[HSE06 hybrid DFT] Sc₃SbN₂ (No. 194): calculated band-gap energy = 0.00 eV
[HSE06 hybrid DFT] Cu₃Zn₃Te₂O₁₂ (No. 199): calculated band-gap energy = 2.91 eV
[r2SCAN+rVV10] Ag₂HgBr₃Cl (No. 8): calculated band-gap energy = 1.10 eV
[HSE06 hybrid DFT] K2Sn2S5 (C2/c): calculated band-gap energy = 2.40 eV; vs experiment: band gap = 2.36 eV (monoclinic)
[HSE06 hybrid DFT] SnGeO4 (Cmmm): calculated band-gap energy = 2.97 eV
[GW (G0W0 from r2SCAN)] Ca₂ZnN₂ (No. 139): calculated band-gap energy = 1.90 eV; vs experiment: band gap = 1.6 eV (crystalline Ca2ZnN2, powder)
[HSE06 hybrid DFT] perovskite ScRhO₃: calculated band-gap energy = 2.88 eV
[r2SCAN meta-GGA] FrSc(SeO₄)₂ (No. 147): calculated band-gap energy = 4.83 eV
[HSE06 hybrid DFT] K₂Mo₂O₅(SeO₃)₂ (No. 62): calculated band-gap energy = 4.06 eV
[HSE06 hybrid DFT] Ba₂U(SH)S₄ (No. 36): calculated band-gap energy = 2.34 eV
[HSE06 hybrid DFT] Sr₂Pb₂CuFeO₆ (No. 26): calculated band-gap energy = 2.15 eV
[HSE06 hybrid DFT] Cs2MnP4O12 (P21/c): calculated band-gap energy = 5.71 eV
[HSE06 hybrid DFT] TcCl₂F₂ (No. 71): calculated band-gap energy = 2.47 eV
[HSE06 hybrid DFT] RbC₂AsO₆ (No. 15): calculated band-gap energy = 6.20 eV
[HSE06 hybrid DFT] Rb3Zn2NiF9 (P-3m1): calculated band-gap energy = 6.32 eV
[HSE06 hybrid DFT] C₁₄H₁₆MgN₂O₁₂ (No. 2): calculated band-gap energy = 3.77 eV